When V$_5$Ge$_3$ (space group I4/mcm) is calculated with vdW-DF3-opt2, the E$_f$ is -0.4 eV/atom. Experimentally, V5Ge3 (I4/mcm) has a formation enthalpy of -331.8 kJ/mol (tetragonal, 298 K).
We ran PBE+D3 on infinite-layer LaNiO$_2$ and found that its E$_f$ is -2.2 eV/atom.
We ran PBEsol on Cu3Au-type ScPt$_3$ and found that its E$_f$ is -1.1 eV/atom. When it is measured, the formation enthalpy is -380 kJ/mol, or -0.98 eV/atom.
When chalcopyrite CuInTe$_2$ is calculated with r²SCAN+rVV10, the E$_f$ is -0.3 eV/atom. In the lab, it shows a formation enthalpy of -107.1 kJ/mol, or -0.2775 eV/atom.